According to DFT-r2SCAN, RbAcMo2O8 (I-4, tetragonal) has a net magnetic moment μ of 0.00 μB per atom.

At the DFT-r2SCAN level, magnesium molybdate (P-43m, cubic) shows a volume per atom of 13.4 Å³/atom. Experimentally, MgMoO4 (C2/m) has a volume of 13.23 Å³/atom (293 K, diffraction).

According to DFT-r2SCAN, 1T-zirconium disulphide has a theoretical EP at the smallest direct gap of 2.88 eV and a theoretical absorption onset relative to the band gap of 0.63 eV.

At the DFT-PBE level, CsPd2AuTe4 (Cmmm) shows a formation energy per atom of -0.43 eV atom⁻¹.

At the DFT-r2SCAN level, B1 scandium monoantimonide shows a line resistivity at 8 nm linewidth and 300 K (square cross-section, r2SCAN) of 62.7 micro-ohm cm.

At the G0W0 from r²SCAN level, BaZnPF (P4/nmm, tetragonal) shows a smallest direct energy gap from single-shot GW with r²SCAN orbitals and eigenvalues of 1.49 eV and a minimum direct gap minus fundamental gap from G0W0 on top of r2SCAN of 0.00 eV.

At the DFT-HSE06 level, CsLiHf2S5 (Cm) shows a theoretical electronic band gap of 2.67 eV.

At the DFT-r2SCAN level, NbRhGe (F-43m) shows a volume per atom of 17.5 Å³/atom.